According to DD-r2SCANH, K_i (q = 0) in tetragonal K5PdO2Br (P4/mmm) (supercell size: 36 atoms) has a calculated largest E_g near the Fermi energy of 1.230 eV, a calculated energy separation between the highest filled and lowest empty states of 1.185 eV, a total spin magnetic moment of the cell of 1 Bohr magnetons and a maximum local spin moment of 0.020 Bohr magnetons.

According to DFT-HSE06, Ga_Zr in m-zirconium dioxide (1/8 substitution) (remark: doubtful: the result may owe much to the strain of another method's geometry) has a calculated largest E_g near the Fermi energy of 4.289 eV and a calculated energy separation between the highest filled and lowest empty states of 0.496 eV. In experiments on undoped ZrO2 (P21/c), the band gap is 5.5 eV.

At the GW (G0W0@r2SCAN) level, Se substituting for Zn in ZnAl2O4 spinel (Fd-3m) (12.5% Se) shows a calculated largest E_g near the Fermi energy of 4.613 eV and a calculated energy separation between the highest filled and lowest empty states of 4.613 eV.

According to DFT-HSE06, Hg_Ga (site 2 of 2) in β-digallium triselenide (1/20 substitution) has a calculated largest E_g near the Fermi energy of 1.518 eV, a total spin magnetic moment of the cell of 1 Bohr magnetons and a maximum local spin moment of 0.314 Bohr magnetons. Experiment gives undoped Ga2Se3 (β, Cc) a band gap of 1.98 eV (300 K, electrical).

According to DFT-HSE06, Cl substituting for O (next to 1 Ge) in Ba2MgGe2O7 (P-421m) (1 in 14) has a calculated largest E_g near the Fermi energy of 3.224 eV, a calculated energy separation between the highest filled and lowest empty states of 1.254 eV, a total spin magnetic moment of the cell of 1 Bohr magnetons and a maximum local spin moment of 0.141 Bohr magnetons.

According to HISS, Zn_Cd in monoclinic Ag2CdSnSTe3 (Cm) (1/4 substitution) (remark: doubtful) has a calculated largest E_g near the Fermi energy of 0.961 eV.

At the B1WC level, Pb4SSeTe2 (R-3m) shows a calculated largest E_g near the Fermi energy of 1.104 eV and a calculated energy separation between the highest filled and lowest empty states of 1.104 eV.

According to DD-PBE0, orthorhombic BaLaCuS2Se (Cmcm) has a calculated largest E_g near the Fermi energy of 2.448 eV and a calculated energy separation between the highest filled and lowest empty states of 2.448 eV.

At the DD-r2SCANH+SOC level, trigonal YSc3In2N6 (P3m1) shows a calculated largest E_g near the Fermi energy of 1.603 eV and a calculated energy separation between the highest filled and lowest empty states of 1.603 eV.

At the HISS level, trigonal Cd2HgSSe2 (P3m1) shows a calculated largest E_g near the Fermi energy of 1.251 eV and a calculated energy separation between the highest filled and lowest empty states of 1.251 eV.

According to DFT-r2SCAN, S_O (site 1 of 3) in orthorhombic ordered Cd0.25Zn0.75O (Pmn21) (1/16 substitution) has a calculated largest E_g near the Fermi energy of 0.895 eV and a calculated energy separation between the highest filled and lowest empty states of 0.895 eV. In experiments on Cd0.25Zn0.75O (alloy, P63mc), the band gap is 2.46 eV (film, near-band-edge luminescence).

At the DFT-r2SCAN level, In_Sc in rhombohedral Sc6TeO12 (R-3) (1/12 substitution) shows a calculated largest E_g near the Fermi energy of 4.120 eV and a calculated energy separation between the highest filled and lowest empty states of 4.120 eV.